Computed values

Compound, Symmetry, Case, Method, Remark, Result, expt.
ordered In0.5Al0.5N, "P-4m2, tetragonal", -, PBEsol, -, density 5.520 g/cm³; mean distance to the nearest neighbour 1.975 Å; lattice constant a 3.296 Å; lattice constant c 4.703 Å; shortest distance from In to another atom 2.140 Å, -
CoPt2NiSi4, "Pm, monoclinic", -, LDA, doubtful: it includes the strain energy of another functional's geometry, energy of formation -0.70 eV per atom, -
ordered In0.4Al0.6P, "Imm2, orthorhombic", +1% biaxial strain in the (100) plane, HSE06@PBE, -, theoretical smallest direct gap 1.901 eV, -
Mn2P2S3Se3, "R3, rhombohedral", +3% biaxial strain in the (0001) plane, vdW-DF-cx, -, largest spin moment on one atom 4.285 μB, "unstrained MnPS1.5Se1.5 (alloy, layered rhombohedral, MnPSe3 type, R-3): ordered moment 4.37 μB (for Mn, 15 K, neutron magnetic PDF)"